DFT results

TiBi₂FeO₆ (titanium bismuth iron oxide) (space group R3̄) (+3% biaxial strain in the (0001) plane) was studied in DFT-r2SCAN, where its V/N equals 13 Å³ per atom.
Within vdW-DF2, Ag₆AsPS₆ (space group R3) (at 1 GPa) is found to have a V/N of 24 Å³ per atom.
Within MACE-MPA-0 (machine-learned potential), NbZr₃SnO₁₀ (niobium zirconium tin oxide) (space group R3m) is found to have a V/N of 12 Å³ per atom.
Within PET-OMAD-S (machine-learned potential), KLaHf2O6 (space group Amm2) is found to have a V/N of 14 Å³ per atom.
ScSnN (scandium tin nitride) (space group P6̄m2) (at 10 GPa) was studied in SCAN+rVV10, where its V/N equals 16 Å³ per atom.
intermetallic Ta₅VCr₂ (space group I4/mmm) was studied in DFT-PBEsol, where its V/N equals 15 Å³ per atom.
intermetallic YRu₃AlSn (space group P6₃/mmc) (+3.6% biaxial strain in the (0001) plane) was studied in DFT-r2SCAN, where its V/N equals 19 Å³ per atom.
Within PET-MAD-S 1.6 (machine-learned potential), rock-salt YS (space group Fm-3m) is found to have a V/N of 21 Å³ per atom. When YS (Fm-3m) is measured, the volume is 20.65 Å³/atom (diffraction).
Within DFT (LDA), Co₂AlSi (cobalt aluminum silicide) (space group Fm3̄m) (no spin) is found to have a V/N of 10 Å³ per atom.
Within PET-MAD-S 1.6 (machine-learned potential), triclinic disilver dimolybdate (+2% biaxial strain in the (100) plane) is found to have a V/N of 14 Å³ per atom. In the lab, unstrained Ag2Mo2O7 (P-1) shows a volume of 13.37 Å³/atom (diffraction).
Within DFT-PBEsol, Hf2V3Rh (space group R-3m) (+0.5% biaxial strain in the (0001) plane) is found to have a V/N of 16 Å³ per atom.
ScTi4Mg5 (space group P4/mmm) was studied in DFT-PBEsol, where its V/N equals 19 Å³ per atom.
In₈Rh₄Ru₂SrBa (space group P2/m) was studied in DFT-r2SCAN, where its V/N equals 22 Å³ per atom.
Pd₂RhY₂LaSi₃ (space group Amm2) was studied in mBEEF, where its V/N equals 19 Å³ per atom.
Zn₃Cd₂SSe₄ (space group R3m) was studied in MACE-MPA-0 (machine-learned potential), where its V/N equals 25 Å³ per atom.
Within DFT-r2SCAN, distrontium stannate (space group P4₂/ncm) (+2.4% biaxial strain in the (001) plane) is found to have a V/N of 15 Å³ per atom.
Ni₂Ti₃Si₃Ge (space group Cm) was studied in DFT-r2SCAN, where its V/N equals 14 Å³ per atom.
Within rev-vdW-DF2, CaAt2 (space group P-3m1) is found to have a V/N of 43 Å³ per atom.
W3ZrS6Te2 (space group Imm2) was studied in r2SCAN+D3(BJ), where its V/N equals 21 Å³ per atom.
In₅N₃As₂ (space group R3m) was studied in DFT-PBEsol, where its V/N equals 20 Å³ per atom.
Within SevenNet-l3i5 (machine-learned potential), La₂SrBaN₂O₂ (space group R3m) (R3m order with 20% unlike pairs) is found to have a V/N of 19 Å³ per atom.
Within PET-OMAD-S (machine-learned potential), intermetallic Ti₂RuRh₅ (space group I4/mmm) is found to have a V/N of 14 Å³ per atom.
Within DFT-PBEsol, intermetallic MgSc₂Pb₂ (space group P4/mbm) is found to have a V/N of 24 Å³ per atom.
Pb₅Se₅O (space group C2/m) was studied in DFT-r2SCAN, where its V/N equals 28 Å³ per atom.
Within DFT-HSE06, CaLaFe₄Si₄ (calcium lanthanum iron silicide) (space group P4/mmm) is found to have a V/N of 16 Å³ per atom.
Within DFT-PBEsol, intermetallic Cr₃Sn (space group Pm3̄n) is found to have a V/N of 13 Å³ per atom.
Fr₄CaP₂ (francium calcium phosphide) (space group R3̄m) was studied in PET-MAD-S 1.6 (machine-learned potential), where its V/N equals 50 Å³ per atom.
intermetallic CrAu₈ (space group I4/mmm) was studied in MACE-MPA-0 (machine-learned potential), where its V/N equals 18 Å³ per atom.
Within DFT-r2SCAN, TaNbRu3Co3 (space group P-4m2) is found to have a V/N of 13 Å³ per atom.
Within DFT-HSE06, intermetallic MnFePtCo (space group Imm2) (-3.6% uniaxial strain along [100]) (remark: doubtful: it relaxed to a cell whose proportions differ from the given one's by over 8%) is found to have a V/N of 14 Å³ per atom.
Within DFT-r2SCAN, Mg3Au2Zn (space group Cmmm) (-2% uniaxial strain along [010]) is found to have a V/N of 17 Å³ per atom.
Within DFT-r2SCAN, Ga₇P₂As₃Sb₂ (space group Cm) (at 0.5 GPa) is found to have a V/N of 23 Å³ per atom.